Computed values

compound & space group & system & method & result & measured \\
\hline
rhombohedral double perovskite Ba$_{2}$BiSbO$_{6}$ & - & - & PBEsol & cell parameter a 6.081 Å; cell length c 14.68 Å; crystal density 7.431 g cm⁻³; average nearest-neighbor distance 2.188 Å & a = 6.057, c = 14.781 Å (diffraction) \\
Nb$_{3}$V$_{2}$N$_{5}$ & R-3m & at a pressure of 4 GPa & PBEsol & cell parameter a 3.007 Å; cell length c 36.73 Å; crystal density 7.804 g cm⁻³; average nearest-neighbor distance 2.105 Å; min. Nb–1NN distance 2.165 Å; distance from niobium to the furthest atom in its first coordination sphere 2.169 Å & - \\
orthorhombic NbBiTe4 & Imma & -1% biaxial strain in the (010) plane & r2SCAN & cell parameter a 7.592 Å; b lattice parameter 9.009 Å; cell length c 12.07 Å; crystal density 6.535 g cm⁻³; average nearest-neighbor distance 2.859 Å; min. Te–1NN distance 2.811 Å & - \\
Zr$_{6}$FeTe$_{2}$ & P-62m & under biaxial strain of -1.5% in the (0001) plane & PBE & cell parameter a 7.717 Å; cell length c 3.650 Å; crystal density 7.573 g cm⁻³; average nearest-neighbor distance 2.806 Å; min. Fe–1NN distance 2.596 Å; distance from iron to the furthest atom in its first coordination sphere 2.596 Å & unstrained Zr6FeTe2 (P-62m): a = 7.757, c = 3.625 Å (powder XRD) \\
TaZrCN & P3m1 & - & PBEsol & cell parameter a 3.060 Å; cell length c 5.769 Å; crystal density 10.58 g cm⁻³; average nearest-neighbor distance 2.254 Å; min. N–1NN distance 2.249 Å; distance from nitrogen to the furthest atom in its first coordination sphere 2.326 Å & - \\
Sn$_{4}$P$_{3}$ (tetratin triphosphide) & R-3m & - & rev-vdW-DF2 & cell parameter a 3.995 Å; cell length c 35.75 Å; crystal density 5.724 g cm⁻³; average nearest-neighbor distance 2.728 Å & a = 3.968, c = 35.33 Å (hR7), density = 5.87 g/cm³ (As3Sn4 type, X-ray diffraction) \\
Au$_{4}$InBi & R3 & uniaxially strained by -1.5% along [0001] & PBEsol & cell parameter a 5.596 Å; cell length c 13.36 Å; crystal density 15.29 g cm⁻³; average nearest-neighbor distance 2.850 Å; min. In–1NN distance 3.015 Å; distance from indium to the furthest atom in its first coordination sphere 3.572 Å & - \\
Cu4O3 & I41/amd & +2.4% biaxial strain in the (001) plane & LDA & cell parameter a 5.868 Å; cell length c 9.457 Å; crystal density 6.163 g cm⁻³; average nearest-neighbor distance 1.840 Å; min. O–1NN distance 1.808 Å; distance from oxygen to the furthest atom in its first coordination sphere 1.966 Å & unstrained Cu4O3 (I41/amd): a = 5.837, c = 9.932 Å; unstrained Cu4O3 (paramelaconite, tetragonal, I41/amd): density = 6.04 g/cm³ \\
FeGe$_{2}$ (iron digermanide) & Fmmm & - & PBEsol & cell parameter a 4.882 Å; b lattice parameter 8.229 Å; cell length c 8.254 Å; crystal density 8.056 g cm⁻³; average nearest-neighbor distance 2.492 Å; min. Ge–1NN distance 2.515 Å & FeGe2 (tetragonal, I4/mcm): density = 7.7 g/cm³ \\
Cd2SSe & R-3m & -1.6% biaxial strain in the (0001) plane & PBE & cell parameter a 3.911 Å; cell length c 19.79 Å; crystal density 6.383 g cm⁻³; average nearest-neighbor distance 2.778 Å; min. Se–1NN distance 2.834 Å; distance from selenium to the furthest atom in its first coordination sphere 2.834 Å & - \\
B$_{3}$N$_{2}$P & Cm & - & PBEsol & cell parameter a 10.18 Å; b lattice parameter 2.761 Å; cell length c 6.764 Å; crystal density 3.325 g cm⁻³; average nearest-neighbor distance 1.637 Å; conventional-cell β 106.1 ° & - \\
TiNiSi$_{4}$ & R-3m & - & PBEsol & cell parameter a 3.641 Å; cell length c 22.64 Å; crystal density 4.195 g cm⁻³; average nearest-neighbor distance 2.353 Å & - \\